Calculated properties

MgCdZn2O4 (I-42m); DFT (r2SCAN); formation energy -1.83 eV per atom
NaCl-type GaN, +1.5% biaxial strain in the (110) plane; DFT-LDA (remark: without LO-TO splitting); highest zone-center phonon frequency 235 cm⁻¹ [experiment: unstrained GaN (F-43m): highest zone-centre phonon 552 cm⁻¹]
KNaTeBr6 (P312), +0.5% uniaxial strain along [11-20]; DFT (r2SCAN); volume 36.6 Å³ per atom
rhodium boride (RhB) (Immm); DFT (r2SCAN); density 8.825 g/cm³; mean distance to the nearest neighbour 1.955 Å; lattice constant a 3.146 Å; lattice constant b 4.956 Å; lattice constant c 5.490 Å; mean distance from the Rh site to its 6 nearest neighbours 2.206 Å
NaRbKAs (F-43m); HSE12s; volume 33.8 Å³ per atom
PbZn2SeTe2 (Cm), on the lattice of PbCd2SeTe2; hybrid DFT (HSE06); theoretical band gap 1.72 eV
Mo2SSe2Te (R3m), +1.2% biaxial strain in the (0001) plane; r2SCAN+D3(BJ) (remark: without LO-TO splitting); highest zone-center phonon frequency 425 cm⁻¹
Sn2HfSiO8 (Cmmm); DFT (r2SCAN); hole mass (harmonic mean over directions) 1.845 m_e
La-Ir-Rh compound LaIrRh (Imma); DFT (PBEsol); density of states within about 0.2 eV of the Fermi level 0.546 states/eV per atom; shear modulus (Hill average) 59.89 GPa; Young's modulus (Hill average) 161.2 GPa; Poisson's ratio (Hill average) 0.346; longitudinal speed of sound in a polycrystal 4.406 km/s; transverse speed of sound in a polycrystal 2.139 km/s
Ba2GeI6 (R-3m); optB88-vdW; elastic constant C13 14.43 GPa; elastic constant C33 24.58 GPa; elastic constant C44 9.80 GPa; Poisson's ratio (Hill average) 0.332
Mg-Y-Pd compound MgYPd2 (Fm-3m); SCAN+rVV10; formation energy -0.86 eV per atom
La-Au compound LaAu5 (F-43m); DFT-LDA; density of states within about 0.2 eV of the Fermi level 0.472 states/eV per atom